Computed values

Ag3Ni3Al [R3m], on the lattice of Ag3Cu3Al / r2SCAN / magnetic moment 0.06 μB/atom
NbPd₄Ta [No. 65], (001) plane strained biaxially by +2%, remaining dimensions unchanged / PBEsol / density of states within about 0.2 eV of the Fermi level 0.643 states/eV per atom / energy relative to the unstrained cell 19.72 meV/atom / mean in-plane stress, positive in tension 9.546 GPa
Co₃Fe₄Ni [No. 139] / PBEsol / volume 11.0 Å³/atom
As₄HfPd₄Zr₂ [No. 6] / PET-MAD-S 1.6 (machine-learned potential) / shear modulus (Hill average) 47.29 GPa / Young's modulus (Hill average) 125.9 GPa / Poisson's ratio (Hill average) 0.331 / longitudinal speed of sound in a polycrystal 4.559 km/s / transverse speed of sound in a polycrystal 2.290 km/s / elastic Debye temperature 290.8 K
ZrNbI6 [P-31m], on the lattice of ZrVI6 / r2SCAN+rVV10 (remark: doubtful: a missing or small moment may come from starting with too little spin, or none) / density of states within about 0.2 eV of the Fermi level 1.134 states/eV per atom
PbFI, sheet / N12-SX / electron affinity 3.75 eV
LiBaAgHfS4 [P-42c] / MACE-MPA-0 (machine-learned potential) / formation energy -1.37 eV/atom
FeS₆V₂ [No. 12] / r2SCAN+D3(BJ) / lattice constant a 14.83 Å / lattice constant b 3.181 Å / lattice constant c 6.884 Å / density 3.826 g/cm³ / mean distance to the nearest neighbour 2.251 Å / β of the conventional cell 110.6 °
Au₃NaTe₄Zr [No. 111], under biaxial strain of -1.2% in the (100) plane / DD-r2SCANH / theoretical band gap 1.39 eV
As₂Mg₂PSbSi₂ [No. 1] / SevenNet-0 (machine-learned potential) / formation energy -0.28 eV/atom
Al₃Fe₄Mn [No. 123], uniaxial strain ε = +2% along [001] / PBEsol+SOC (remark: doubtful: the run may have ended in a false, metastable or unconverged electronic or spin state) / magnetic moment 0.24 μB/atom
As₄Ca₃Sb₂Sr₃ [No. 189] / PET-OMAD-S+D3(BJ) (machine-learned potential) (remark: without LO-TO splitting) / highest zone-center phonon 229 cm-1
C₂Li₂N₂SSe [No. 1], P1 atomic arrangement with 67% mixed pairs / HSE06 / theoretical band gap 5.36 eV
CoNi₉Pt₂ [No. 164], (0001) plane strained biaxially by +1%, remaining dimensions unchanged / PBEsol / density of states within about 0.4 eV of the Fermi level 1.456 states/eV per atom / spin polarisation near the Fermi level -59.77 % / largest spin moment on one atom 1.899 μB / energy relative to the unstrained cell 3.970 meV/atom / mean in-plane stress, positive in tension 5.379 GPa
AlHgInSe₂Te₂ [No. 5] / PBEsol / formation energy -0.42 eV/atom
C₄H₆AuF₆N₂P [No. 205], uniaxial strain ε = -1% along [110] / r2SCAN+D3(BJ) / volume 11.2 Å³/atom [experiment: unstrained C4H6AuF6N2P (Pa-3): volume 11.80 Å³/atom (90 K, diffraction)]